First-principles data

## Y2O3 (R-3c)
r2SCAN results
V/N: 14.6 Å^3/atom
experimental value: Y2O3 (Ia-3): volume = 14.87 Å³/atom (diffraction)